First-principles data

compound & space group & system & method & remark & result & lab value \\
\hline
Ta5N6 & P63/mcm & +1.5% biaxial strain in the (10-10) plane & PBEsol & - & DOS within ~0.4 eV of E$_{F}$ 0.278 states/eV per atom; total energy per atom referenced to zero strain 9.109 meV/atom; mean in-plane stress σ$_{∥}$ (positive = tensile) 8.955 GPa & - \\
TiNbCuAl$_{5}$ & P4/mmm & +2% biaxial strain in the (001) plane, other dimensions held & r2SCAN & - & DOS within ~0.2 eV of E$_{F}$ 0.745 states/eV per atom; total energy per atom referenced to zero strain 11.70 meV/atom; mean in-plane stress σ$_{∥}$ (positive = tensile) 5.850 GPa & - \\
Na$_{2}$PtH$_{4}$ & I4/mmm & +3% biaxial strain in the (100) plane, other dimensions held & PBEsol & doubtful & reciprocal of the direction-averaged inverse hole effective mass 2.283 m0 & - \\
β-MnO$_{2}$ & P4$_{2}$/mnm & at 5 GPa & PBE & - & magnetic moment per atom 1.00 μ_B/atom & - \\
ZrSe$_{2}$ & - & two-dimensional crystal & HSEsol & - & calculated smallest valence-to-conduction band gap at the same k-point 1.821 eV & - \\
Sn$_{2}$BiNbO$_{6}$ & - & two-dimensional crystal, +0.8% biaxial strain in its plane & PET-MAD-S 1.6 (machine-learned potential) & - & total energy per atom referenced to zero strain 1.209 meV/atom; mean in-plane 2D stress (positive = tensile) 0.891 N/m & - \\
open-framework Si (Si24) & - & - & PBE & - & bulk modulus B$_{0}$ 77 GPa & bulk modulus 91 GPa (powder, synchrotron X-ray diffraction in a diamond anvil cell) \\
Ba$_{2}$STe & R$\bar{3}$m & -0.75% biaxial strain in the (0001) plane & PET-OMAD-S+D3(BJ) (machine-learned potential) & - & total energy per atom referenced to zero strain 0.702 meV/atom; mean in-plane stress σ$_{∥}$ (positive = tensile) -0.428 GPa & - \\
CaCO$_{3}$ & Pnma & +1.6% biaxial strain in the (001) plane, other dimensions held & r2SCAN & - & mean NN distance 1.512 Å; shortest C–neighbor distance in the first coordination shell 1.285 Å; largest C–ligand distance in the first coordination shell 1.298 Å & - \\
Ge$_{2}$SiN$_{4}$ & I$\bar{4}$2d & +2% biaxial strain in the (001) plane & LDA & - & calculated VBM–CBM gap 2.35 eV & - \\
oldhamite (CaS) & - & - & PBEsol & - & calculated smallest valence-to-conduction band gap at the same k-point 3.066 eV & smallest direct gap 5.34 eV (NaCl type, single crystal, 2 K, direct gap at X point) \\
L12 Pd$_{3}$Au & Pm$\bar{3}$m & +2% biaxial strain in the (110) plane, other dimensions held & RPBE & doubtful & average band velocity magnitude at E$_{F}$ 2.426 10⁵ m/s & - \\
Al$_{3}$In$_{2}$As$_{3}$Sb$_{2}$ & Cm & - & PBE & - & enthalpy of formation -0.26 eV/atom & - \\
wurtzite CuI & P6$_{3}$mc & +1.6% uniaxial strain along [0001] & LDA & - & calculated smallest valence-to-conduction band gap at the same k-point 1.623 eV & unstrained CuI (F-43m): band gap 2.95 eV \\
Li$_{2}$SnF$_{6}$ & P$\bar{3}$1m & +1% uniaxial strain along [11-20] & r2SCAN & - & atomic volume 10.7 Å3/atom & - \\
cubic SrRuO$_{3}$ & Pm$\bar{3}$m & - & r2SCAN & - & DOS within ~0.2 eV of E$_{F}$ 0.231 states/eV per atom; spin polarization P close to the Fermi level -64.88 %; max. atomic spin moment m$_{s}$ 1.436 μ_B & SrRuO3 (Pnma): ordered moment 1.4 μB (for Ru, neutron powder diffraction) \\
ScGa$_{3}$N$_{4}$ & Pm$\bar{3}$m & - & PBE & - & shear modulus (VRH average) 129.7 GPa; aggregate Young's modulus Y (VRH) 318.7 GPa; elastic tensor component C$_{11}$ 309.3 GPa; elastic tensor component C$_{12}$ 138.5 GPa; elastic tensor component C$_{44}$ 171.7 GPa; Poisson's ratio ν$_{H}$ in the Hill approximation 0.228 & - \\
In$_{2}$GaAlO$_{6}$ & P$\bar{6}$m2 & at 6 GPa & SevenNet-l3i5 (machine-learned potential) & - & lowest optical phonon frequency at Γ (imaginary shown as negative) 87.45 cm⁻¹ & - \\
B$_{6}$N$_{5}$P & P$\bar{6}$2m & at 1.5 GPa & HSE06@PBE & - & calculated VBM–CBM gap 1.64 eV & - \\
wurtzite GaSb & - & - & WC & - & lowest optical phonon frequency at Γ (imaginary shown as negative) 34.88 cm⁻¹ & - \\
In2SbAs & I-42m & - & PET-OMat-S (machine-learned potential) & - & energy relative to the P$\bar{4}$m2 ordering with 33% unlike pairs -2.478 meV/atom & - \\
InGaAsSb & P3m1 & - & LDA+SOC & - & DOS within ~0.2 eV of E$_{F}$ 0.112 states/eV per atom & - \\
Cd5BeS3Se3 & P3m1 & - & PBE+rVV10L & - & reciprocal of the direction-averaged inverse hole effective mass 0.306 m0 & - \\
Mg$_{2}$Hg$_{2}$TeSe$_{3}$ & R3m & - & PET-OMat-S (machine-learned potential) & - & elastic tensor component C$_{44}$ 11.40 GPa; Poisson's ratio ν$_{H}$ in the Hill approximation 0.348; longitudinal acoustic velocity (polycrystalline average) 3.220 km s⁻¹; polycrystalline shear wave velocity 1.555 km s⁻¹; θ$_{D}$^el 166.4 K & - \\
Ba$_{3}$HfSn$_{2}$O$_{9}$ & P4/mmm & -1% biaxial strain in the (001) plane & PBE & - & atomic volume 14.4 Å3/atom & - \\
KLaTi$_{2}$O$_{6}$ & Amm2 & +1% biaxial strain in the (001) plane & PBEsol+U & - & total energy per atom referenced to zero strain 2.589 meV/atom; mean in-plane stress σ$_{∥}$ (positive = tensile) 3.656 GPa & - \\
In$_{2}$PAs & R3m & - & PBE & - & energy relative to the Pca21 phase -117.9 meV/atom & - \\
Sn$_{3}$Ge$_{7}$C$_{2}$ & Cm & - & PBEsol & - & enthalpy of formation 0.47 eV/atom & - \\
Zn$_{5}$Se$_{2}$Te$_{3}$ & I$\bar{4}$m2 & - & PBE & - & lattice parameter a 4.254 Å; lattice constant c 29.89 Å; mass per unit volume 5.328 g/cc; mean NN distance 2.576 Å & - \\
C15 ScIr2 & Fd-3m & +1.6% biaxial strain in the (110) plane, other dimensions held & MACE-MPA-0 (machine-learned potential) & - & total energy per atom referenced to zero strain 12.56 meV/atom; mean in-plane stress σ$_{∥}$ (positive = tensile) 7.143 GPa & - \\
GeSiO$_{4}$ & I$\bar{4}$ & - & PBE & - & lowest optical phonon frequency at Γ (imaginary shown as negative) 146.5 cm⁻¹ & - \\
Ti2TaCo3 & Cm & -2.4% uniaxial strain along [001] & r2SCAN & - & largest Co–ligand distance in the first coordination shell 2.918 Å; mean strain normal to the load axis 1.053 % & - \\